Cs3As (space group P63cm); r2SCAN+rVV10; average volume per atom: 45.4 Å^3/atom [observed: volume = 46.77 Å³/atom (293 K, diffraction)]
ZnMg4Se5 (space group R3m), (11-23)-oriented surface; r2SCAN+rVV10; surface energy σ: 0.73 J m-2
CoCaP (space group Pnma); r2SCAN; formation energy from the elements: -0.77 eV/atom
Cs2S (space group I4/mcm), (110) surface; r2SCAN+rVV10; surface energy σ: 0.24 J m-2